DFT results

compound & space group & system & theory & remark & computed E$_{gap}$ [eV] & measured \\
\hline
Sr$_{2}$Ta$_{2}$O$_{7}$ (strontium pyrotantalate) & C2/m & (110) slab, 11.2 Å thick & r²SCAN & - & 4.54 & bulk Sr2Ta2O7 (Cmcm): band gap 4.5 eV \\
MgCd2S3 & Cmc21 & (010) surface, 7.1 Å film & HSE12s & - & 3.19 & - \\
Sc$_{8}$Se$_{6}$Te$_{3}$S$_{3}$ & P2/m & - & rev-vdW-DF2 & - & 0.44 & - \\
(001) PaCs$_{2}$F$_{7}$ surface & C2/c & 7.0 Å thick & HISS & - & 7.64 & - \\
PdNi$_{7}$Se$_{8}$ & P$\bar{3}$m1 & - & r²SCAN & - & 0.00 & - \\
(100) BiZrY surface & I4/mmm & 8.5 Å thick & PBEsol & - & 0.00 & - \\
InNi$_{3}$ & P6$_{3}$/mmc & - & HSE06 & - & 0.00 & band gap 0 eV (a metal, no gap) \\
(11$\bar{2}$0) Al$_{2}$Pt$_{4}$YMg surface & R$\bar{3}$m & 8.6 Å thick & HSE06 & - & 0.00 & - \\
(110) SnIn$_{2}$ surface & C2/m & 8.4 Å thick & LDA & - & 0.00 & - \\
MoTe2 & P-6m2 & - & HSE06 & - & 1.26 & MoTe2 (2H, P63/mmc): band gap 0.88 eV (300 K, infrared measurement at ambient conditions) \\
NiPtBi3 & P21/m & - & SG4 & - & 0.00 & - \\
InAuTe$_{2}$ & P2$_{1}$ & - & r²SCAN & - & 0.47 & - \\
(100) Pd$_{3}$Co$_{4}$ surface & Immm & 6.5 Å thick & r²SCAN & - & 0.00 & - \\
(100) NaK$_{2}$SbO$_{4}$ surface & I$\bar{4}$ & 12.2 Å thick & r²SCAN & - & 3.16 & - \\
(10$\bar{1}$0) Ga$_{3}$NiCo$_{2}$ surface & P$\bar{3}$m1 & 10.5 Å thick & HSE06 & - & 0.00 & - \\
(010) HgCd$_{2}$S$_{2}$Te surface & Imm2 & 12.9 Å thick & LDA & - & 0.49 & - \\
ScPtNiGa & P-6m2 & - & r²SCAN & - & 0.00 & - \\
(11$\bar{2}$0) CoFe$_{6}$ surface & R$\bar{3}$ & 15.7 Å thick & PBEsol & - & 0.00 & - \\
PtCaH₄(100) surface & Immm, #71 & 9.6 Å thick layer & HISS+SOC & - & 2.55 & - \\
VO$_{2}$ (vanadium dioxide) & Cmcm & (110) slab, 14.0 Å thick & r²SCAN & doubtful: the gap is so narrow that the bands may be crossed or inverted & 0.10 & bulk VO2 (P21/c): optical gap 0.6 eV (threshold of d-d transitions, optical absorption) \\
(100) Pt$_{2}$GdSi$_{2}$ surface & P4/nmm & 8.3 Å thick & HSE06 & - & 0.00 & - \\
Nb2Te3 & C2/m & - & HSE06 & - & 0.00 & - \\
MoCsO$_{3}$ & P2$_{1}$/m & - & PBEsol+SOC & - & 0.83 & - \\
(100) Sb$_{4}$SeTe$_{5}$ surface & Imm2 & 8.7 Å thick & r2SCAN+D4 & - & 0.00 & - \\
(10$\bar{1}$0) In$_{3}$Pd$_{2}$PtY$_{3}$ surface & P$\bar{6}$2m & 19.7 Å thick & r2SCAN+SOC & - & 0.00 & - \\
Cu$_{3}$CaSi$_{2}$Ge$_{2}$O$_{12}$ & C2/m & - & B3LYP & - & 4.02 & - \\
Sc2PBi & R-3m & - & HISS & - & 0.00 & - \\
Co$_{3}$B (tricobalt boride) & Pnma & (100) slab, 12.7 Å thick & HSE06 & - & 0.00 & bulk Co3B (Pnma): band gap 0 eV (a metal, no gap) \\
V$_{2}$Ca$_{2}$SrO$_{8}$ & C2/m & - & r²SCAN & - & 3.88 & - \\
AgPbTeF & P4/nmm & - & mTASK & - & 1.84 & - \\
Ni4Al & I4/m & (001) surface, 5.3 Å film & r2SCAN+rVV10 & - & 0.00 & - \\
YSi$_{2}$ (yttrium disilicide) & P6/mmm & - & HSE06 & - & 0.00 & YSi2 (phase not stated): band gap 0 eV (metallic, no gap) \\